Bi1 Pb1 Zn2 (Pm, #6)
functional: revPBE
N(E) within ~0.2 eV of E_F: 0.409 states/eV per atom
avg. Fermi velocity v_F: 9.377 10⁵ m/s

S1 Te1 Zn2 (P3m1, #156), +1.12% shear strain between [1-100] and [11-20]
functional: RPBE+D3
conduction-band effective mass: 0.13 m0

Cs2SiF6 (Fm-3m), at 5 GPa
functional: mBJ+SOC
conduction-band effective mass: 0.75 m0

As7 Ga3 In4 (R3m, #160)
functional: GGA-PBEsol
average volume per atom: 25.8 Å3/atom

Ge1 Si3 (R3m, #160)
functional: Tersoff (force field)
average volume per atom: 20.6 Å3/atom

Co2 Rh1 Ru1 (Cmmm, #65)
functional: GGA-PBEsol
lattice parameter a: 5.170 angstrom
b-axis length: 7.096 angstrom
unit-cell parameter c: 2.576 angstrom
theoretical density: 11.31 g/cc
mean nearest-neighbor separation: 2.545 angstrom
minimum first-shell coordination distance d_min of Co: 2.545 angstrom

LiBiHfZrO6 (F-43m), at 9 GPa
functional: HSE
theoretical minimum direct band gap: 2.293 eV

Ni1 Si2 Zr1 (Pmn2₁, #31), -1.5% uniaxial strain along [001]
functional: GGA-PBE
theoretical electronic band gap: 0.00 eV

C5 Pb3 (Cm, #8)
functional: rev-vdW-DF2
theoretical density: 7.578 g/cc
mean nearest-neighbor separation: 1.730 angstrom
lattice parameter a: 13.66 angstrom
b-axis length: 3.012 angstrom
unit-cell parameter c: 7.367 angstrom
angle between the a and c axes of the conventional cell: 99.81 °

Mo1 Se4 Ta1 (P6̄m2, #187)
functional: LDA
N(E) within ~0.2 eV of E_F: 0.433 states/eV per atom

Ag2 La1 Li1 (P4/mmm, #123)
functional: PW91
N(E) within ~0.2 eV of E_F: 0.669 states/eV per atom
avg. Fermi velocity v_F: 5.154 10⁵ m/s
Voigt–Reuss–Hill shear modulus: 17.81 GPa
aggregate Young's modulus Y (VRH): 47.22 GPa
elastic stiffness constant C11: 83.91 GPa
elastic stiffness constant C12: 19.99 GPa

C1 Cs1 N1 S1 (Pnma, #62)
functional: GGA-PBEsol
lattice parameter a: 7.943 angstrom
b-axis length: 6.244 angstrom
unit-cell parameter c: 8.263 angstrom
theoretical density: 3.096 g/cc
mean nearest-neighbor separation: 1.785 angstrom
experimental value: a = 7.978, b = 6.332, c = 8.332 Å (diffraction, on the paper's own axes), density 2.98 g/cm³ (orthorhombic)

NiAs-type VP (P63/mmc)
functional: GGA-PBEsol
theoretical density: 5.233 g/cc
mean nearest-neighbor separation: 2.376 angstrom
lattice parameter a: 3.095 angstrom
unit-cell parameter c: 6.268 angstrom
average P-site bond length (6 nearest neighbors): 2.377 angstrom
experimental value: density 5 g/cm³ (hexagonal, theoretical density), a = 3.18 Å (NiAs type)

Au1 P1 S4 (I4̄, #82)
functional: GGA-PBE
Voigt–Reuss–Hill shear modulus: 11.99 GPa
aggregate Young's modulus Y (VRH): 30.72 GPa
elastic stiffness constant C11: 50.80 GPa
elastic stiffness constant C12: 0.78 GPa
elastic stiffness constant C13: 21.43 GPa
elastic stiffness constant C33: 24.07 GPa

Cl1 H1 Na2 (R3̄m, #166), +2% biaxial strain in the (0001) plane
functional: GGA-PBEsol
average volume per atom: 18.8 Å3/atom

La4Y2O9 (R3), -1% biaxial strain in the (0001) plane
functional: GGA-PBEsol
strain perpendicular to the (0001) plane: 1.219 %